## SnPdF6 (R-3m, No. 166)
HSE06 results
remark: doubtful: it includes the strain energy of another functional's geometry
E_form: -1.7 eV atom⁻¹

## ordered Cd0.5Hg0.5Te (P-4m2, No. 115), at 8 gigapascals
HSE06 results
calculated bandgap energy: 1.1 eV

## ordered In0.5Ga0.5P0.25As0.75 (R3m, No. 160), at 1 gigapascals
r2SCAN results
remark: without LO-TO splitting
ω_max(Γ): 333 1/cm

## AgHI2 (I4/mcm, No. 140)
SevenNet-0 (machine-learned potential) results
E_form: 0.0 eV atom⁻¹

## Ga3AlNAs3 (Amm2)
PET-MAD-S 1.6 (machine-learned potential) results
E_form: -0.3 eV atom⁻¹

## α-V2O5 (Pmmn), +3% uniaxial strain along [010]
HSE06 results
remark: doubtful: it relaxed to a cell whose proportions differ from the given one's by over 8%
V/N: 14 Å^3/atom
experimental value: unstrained V2O5 (Pmmn): volume = 12.80 Å³/atom (292 K, diffraction)

## face-centered cubic Au, +3% uniaxial deformation along [110]
EAM (force field) results
V/N: 18 Å^3/atom
experimental value: unstrained Au (Fm-3m): volume = 16.96 Å³/atom (diffraction)

## Ti3RuCN3 (P4mm)
HSE06 results
lowest q = 0 optical phonon frequency ν_opt (minus sign if imaginary): -77.55 1/cm

## LiNiYSi2 (I-4m2, No. 119)
optB86b-vdW results
E_form: -0.7 eV atom⁻¹

## Ga3In3SSe5 (Cm, No. 8)
r²SCAN+D3(BJ) results
hole conductivity effective mass (directional harmonic mean): 0.318 m₀

## GaZn2Mo (P4/mmm, No. 123)
vdW-DF2 results
calculated bandgap energy: 0.0 eV

## ordered SbSeBr0.75Cl0.25 (P3m1, No. 156)
r2SCAN results
remark: doubtful: it includes the strain energy of another functional's geometry
E_form: -0.5 eV atom⁻¹

## Cd3S2Se (P31m, No. 157)
PET-OMat-S (machine-learned potential) results
V/N: 27 Å^3/atom

## AgCaTeCl (R-3m, No. 166)
LDA results
stiffness matrix element C13: 46.27 GPa
stiffness matrix element C33: 80.19 GPa
stiffness matrix element C44: 14.59 GPa
Poisson's ratio (Hill): 0.388

## Ba4N2FCl (R-3m, No. 166)
PET-MAD-S 1.6 (machine-learned potential) results
V/N: 25 Å^3/atom

## GaBa2SbO6 (Fm-3m, No. 225)
r2SCAN results
V/N: 13 Å^3/atom

## Ag2LaSrP2 (P-3m1, No. 164)
SOGGA results
calculated bandgap energy: 0.0 eV

## hexagonal K3Bi (P63/mmc)
PBEsol results
V/N: 44 Å^3/atom
experimental value: volume = 45.17 Å³/atom (diffraction)

## ordered Mg0.2Cd0.4Hg0.4Se (Imm2, No. 44)
PBEsol results
remark: doubtful: the gap is so narrow that the bands may be crossed or inverted
calculated bandgap energy: 0.1 eV

## AuMoSe4 (P2/m, No. 10)
r²SCAN+rVV10 results
E_form: -0.2 eV atom⁻¹

## NaInSeTe (R3m)
PET-OMat-S (machine-learned potential) results
Hill shear modulus: 5.99 GPa
VRH-averaged elastic modulus E: 16.32 GPa
stiffness matrix element C11: 34.24 GPa
stiffness matrix element C12: 18.62 GPa
stiffness matrix element C13: 10.77 GPa
stiffness matrix element C33: 29.64 GPa

## ReFeB2 (Amm2)
MACE-MPA-0 (machine-learned potential) results
E_form: -0.2 eV atom⁻¹

## rocksalt CsF, +1.6% uniaxial deformation along [001]
HSE06@PBE results
calculated bandgap energy: 7.3 eV
experimental value: unstrained CsF (Fm-3m): band gap = 9.9 eV

## SnCaF6 (Fm-3m, No. 225)
r2SCAN results
mean electronic dielectric constant ε∞: 1.837
n_avg (long-wavelength limit, mean over directions): 1.355
Δn (ne − no): 0.000